Simulation summary

GW (G₀W₀@PBE) predicts that 1T-SnSe2 [P-3m1] has a calculated smallest valence-to-conduction band gap at the same k-point of 1.304 eV. As measured, it has a smallest direct gap of 1.62 eV (optical measurement).